Th3Co3Sb4 (I-43d): calculated and measured properties

### Volume
| source | value | notes |
|---|---|---|
| r2SCAN meta-GGA | 22.37 Å³/atom | calculated |
| r2SCAN+rVV10 | 22.06 Å³/atom | calculated |
| lab | 21.93 Å³/atom | diffraction |